Simulation summary

HSE06 gives tetragonal LiCd2GaTe4 (I-42m, tetragonal) a calculated E_g (direct) of 2.084 eV.
optB88-vdW gives tetragonal SrRh2B2N (I4/mmm, tetragonal) a mean atomic volume of 12.8 Å^3/atom.
PBEsol+DMFT predicts that tetragonal Ti2RuZn (P4/mmm, tetragonal) has a maximum long-time d-shell magnetic moment in the paramagnetic phase of 0.080 Bohr magnetons, a max. d-shell μ_inst of 1.644 Bohr magnetons and a quasiparticle mass enhancement of 1.167.
r²SCAN+SOC predicts that triclinic AuInTe2 (P1, triclinic) has a mean atomic volume of 32.5 Å^3/atom.
HSE06 predicts that hexagonal HfZr2B6 (P6/mmm, hexagonal) has a mean atomic volume of 10.1 Å^3/atom.
r2SCAN predicts that orthorhombic Ga3PAsSb (Imm2, orthorhombic) has a density of 5.080 g/cm^3, a mean nearest-neighbor separation of 2.463 angstrom, an a of 4.067 angstrom, a lattice constant b of 4.069 angstrom, a c-axis length of 17.26 angstrom and an avg. NN distance at the Ga site (4 neighbors) of 2.493 angstrom.
r²SCAN+D3(BJ) predicts that Pt3TeS5 (Cm) (+3% uniaxial strain along [010]) has a mean atomic volume of 19.8 Å^3/atom.
LDA (VWN) predicts that rhombohedral ordered GeSe0.5Te0.5 (R3m, rhombohedral) (remark: doubtful: the gap is so narrow that the bands may be inverted) has a hole effective mass (harmonic mean over directions) of 0.288 m₀.
PBEsol predicts that tetragonal BeZnSe2 (P-4m2, tetragonal) (-1% [001] uniaxial strain) has a mean atomic volume of 19.4 Å^3/atom.
Experimentally, SrS2 (C2/c) has a band gap of 2.47 eV (nanostructure, diffuse reflectance). PBE0-1/3 predicts that orthorhombic SrS2 (Immm, orthorhombic) (lattice fixed to that of BaS2) has a calculated band gap E_g of 3.27 eV.
PBEsol gives rhombohedral B5P3NSb (R3m, rhombohedral) a formation energy of 0.01 eV per atom.
PET-OMat-S (machine-learned potential) gives tetragonal Mn4Al3Si (P4/mmm, tetragonal) (remark: without LO-TO splitting) a highest optical phonon frequency at Γ of 348 1/cm.
PBEsol gives cubic Ba2HfPtO6 (Fm-3m, cubic) (remark: without LO-TO splitting) a highest optical phonon frequency at Γ of 798 1/cm.
PBEsol gives In3GaTeSe2S (Pm) (remark: doubtful: it relaxed to a cell whose proportions differ from the given one's by over 8%) a total (electronic + ionic) dielectric constant of 28.6.
r2SCAN gives Cd2GeSe4 (I-42m) (+2.4% biaxial strain in the (001) plane, other dimensions held) a total (electronic + ionic) dielectric constant of 9.9.
rVV10 gives monoclinic HfVI6 (C2/m, monoclinic) a mean atomic volume of 37.0 Å^3/atom.